Calculated properties

Crystal	Space group	System	Theory	Remark	Result	experiment
Pt3Ni2Ge2Si3	Cmmm	-	LDA	-	density of states within about 0.2 eV of the Fermi level 0.408 states/eV per atom	-
PdPtTe2Se2	#10	-	PET-OMat-S (machine-learned potential)	-	lowest optical phonon at the zone centre (negative if imaginary) 78.72 cm⁻¹	-
YSc2In2N5	#160	+2.4% biaxial strain in the (0001) plane, other dimensions held	LDA	-	mean electron effective mass 0.37 electron masses	-
CdZnCl2Br2	#8	+2% biaxial strain in the (100) plane	PET-MAD-S 1.6+D3(BJ) (machine-learned potential)	-	energy relative to the unstrained cell 4.912 meV/atom; mean in-plane stress, positive in tension 1.547 GPa	-
Pd2Ni2SnSi3	#6	-	PET-OMat-S (machine-learned potential)	-	volume 15 Å³ per atom	-
SrAl4	I4/mmm	-1.5% biaxial strain in the (110) plane	PBEsol	-	density of states within about 0.2 eV of the Fermi level 0.253 states/eV per atom; energy relative to the unstrained cell 4.047 meV/atom; mean in-plane stress, positive in tension -2.013 GPa	-
CdZn3O4	#38	-	LDA	doubtful: the gap is so narrow that the bands may be inverted	hole mass (harmonic mean over directions) 0.199 m_e	-
Ni2AlO4	Fd-3m	-	LDA+U	-	net magnetic moment 0.4 μB per atom	-
2H-CuGaO2	-	+3% biaxial strain in the (0001) plane	GW (G0W0@PBE)	-	calculated band gap 1.7 eV	unstrained CuGaO2 (delafossite): optical gap = 3.6 eV (direct absorption edge)
Ga4PAs3	#160	-1.5% uniaxial strain along [0001]	PW91	-	hole mass (harmonic mean over directions) 0.098 m_e	-
antifluorite Mg2Pb	-	-0.75% biaxial strain in the (001) plane	PBE	-	calculated band gap 0.0 eV	-
TaW2	Fmmm	+2% uniaxial strain along [100]	PBEsol	-	volume 16 Å³ per atom	-
Ba2HfZrO6	#123	-	HSE03	-	calculated band gap 4.6 eV	-
CoNi3Si8	#166	-	PBE	-	density of states within about 0.4 eV of the Fermi level 0.232 states/eV per atom	-
Fe6TeSe5	R3	at 4 GPa	LDA	-	largest spin moment on one atom 2.773 μB	-
InGaB2N4	#156	-	PET-OMAD-S (machine-learned potential)	-	formation energy -0.2 eV per atom	-
anatase HfO2	#141	-	MACE-MPA-0+D3(BJ) (machine-learned potential)	-	volume 14 Å³ per atom	HfO2 (P21/c): volume = 11.53 Å³/atom (diffraction)
NbTaC	#156	-	SevenNet-l3i5 (machine-learned potential)	without LO-TO splitting	highest zone-center phonon frequency 653 cm⁻¹	-
MgCdZn2O4	#25	-	HSE06@PBE	-	calculated smallest direct gap 2.407 eV	-
Pt2CuAl	#123	+2.4% uniaxial strain along [001]	LDA	-	density of states within about 0.2 eV of the Fermi level 0.203 states/eV per atom; energy relative to the unstrained cell 3.786 meV/atom; uniaxial stress, positive in tension 3.680 GPa	-
SnGe7	R3m	-	PBE	-	volume 26 Å³ per atom	-
WRuO4	P-421m	+3% biaxial strain in the (001) plane	PBEsol	-	mean in-plane stress, positive in tension 12.97 GPa	-
W7Mo	#115	+1.6% uniaxial strain along [001], other dimensions held	PBE	-	mean distance to the nearest neighbour 2.625 Å; shortest distance from W to its first shell of neighbours 2.542 Å; longest distance from W to its first shell of neighbours 3.147 Å	-
TiRuNi2Si8	#10	-	r²SCAN	-	density of states within about 0.4 eV of the Fermi level 0.265 states/eV per atom	-
In4Ga2P3As3	#8	-1.5% biaxial strain in the (001) plane	PBEsol	-	volume 24 Å³ per atom	-
Bi2AlFeO6	#146	+1.5% uniaxial strain along [0001]	PBEsol	not the ground state	largest spin moment on one atom 3.950 μB; energy relative to the unstrained cell 1.073 meV/atom; uniaxial stress, positive in tension 2.273 GPa	-
Ag2Cu7Sn2Bi	#156	-	PW91	doubtful: it includes the strain energy of another functional's geometry	formation energy 0.1 eV per atom	-
MnFe3N	#123	-	r²SCAN	-	calculated band gap 0.0 eV	-
Cs6OBr4	R-3c	-	LAK	-	mean electron effective mass 0.40 electron masses	-
TiAgGa2	#123	-	PET-OMat-S (machine-learned potential)	-	shear modulus (Hill average) 49.10 GPa; Young's modulus (Hill average) 127.1 GPa; elastic constant C11 154.6 GPa; elastic constant C12 76.19 GPa; elastic constant C13 73.64 GPa; elastic constant C33 169.4 GPa	-
InSe	-	sheet, +0.5% biaxial strain in its plane	vdW-DF-cx	-	electron affinity 4.5 eV	-
WS2	#194	-2% biaxial strain in the (0001) plane	GFN1-xTB (tight binding)	-	energy relative to the unstrained cell 10.64 meV/atom; mean in-plane stress, positive in tension -5.171 GPa	-